DFT results

compound  symmetry  experiment  method  volume [A^3/atom]
Li1 Na2  P-3m1, No. 164  -  WC  32
Ti2RuAl  P4/mmm  -  DFT (PBEsol)  15
Hf3ScN4  Pm-3m  -  PET-MAD-S 1.6 (machine-learned potential)  12
HfSnO4  C2/m  -  DFT (PBEsol)  14
Al1 Ga1 Li2 O4  C2/m, No. 12  -  DFT (PBE)  9
Co1 Cu1 Ni1  I4mm, No. 107  -  EAM (force field)  11
Al1 As6 Ga3 In2  Cm, No. 8  -  DFT (PBEsol)  24
Al1 O4 Ta1  C2/m, No. 12  volume = 11.73 Å³/atom (diffraction)  r2SCAN+D3(BJ)-ATM  12
As3 In4 Sb1  P-43m, No. 215  -  PET-OMat-S (machine-learned potential)  31
AuLiTe4  P2/c  -  PET-OMat-S+D3(BJ) (machine-learned potential)  27
Co1 Cu1  P-6m2, No. 187  -  PW91  11
Nb1 S3 Se1 Sn1  Cm, No. 8  -  rVV10  24
Ga4Te3S  Cm  -  rVV10  29
CaBaZr2O6  Amm2  -  DFT (r2SCAN)  14
Pb4 S4 Se3 Sn4 Te1  R3m, No. 160  -  DFT (PBE)  29
Ag1 As1 O3  C2/c, No. 15  Ag1 As1 O3 (Pca21): volume = 13.57 Å³/atom (diffraction)  SevenNet-0 (machine-learned potential)  16
CoPd2Ni  Pmm2  -  DFT (PBEsol)  13
rocksalt NaH  -  volume = 14.53 Å³/atom (diffraction)  vdW-DF-cx  15
TiSnO4  Pmn21  -  MACE-MPA-0 (machine-learned potential)  12
Al3 In1  Pmmm, No. 47  -  DFT (PBE)  19
C1 Ge1  P63/mmc, No. 194  -  DFT (LDA)  15
rocksalt SnTe  Fm-3m, No. 225  volume = 31.45 Å³/atom (diffraction)  SevenNet-l3i5 (machine-learned potential)  33
N4 Si1 Sn1 Zn2  Pc, No. 7  -  PET-OMAD-S+D3(BJ) (machine-learned potential)  12
β-GaS  P63/mmc  volume = 21.57 Å³/atom (diffraction)  r2SCAN+D3(BJ)  22
Cd5 S4 Te1  R3m, No. 160  -  Stillinger-Weber (force field)  26
Nd1 Ni2 Si2  I4/mmm, No. 139  volume = 15.53 Å³/atom (diffraction)  DFT (PBEsol)  15
GeSi3  P3m1  -  DFT (r2SCAN)  21
cubic perovskite YAlO3  -  YAlO3 (P63/mmc): volume = 12.34 Å³/atom (diffraction)  DFT (PBE)  10
As2 Be2 Ge1 P2 Si1  P1, No. 1  -  DFT (PBE)  19
LiGe2N3  Cmc21  -  PET-OMat-S (machine-learned potential)  11
As5 Ga3 In3 Sb1  Cm, No. 8  -  DFT (LDA)  26
Ir1 O2  P42/mnm, No. 136  volume = 10.68 Å³/atom (diffraction)  DFT (LDA)  10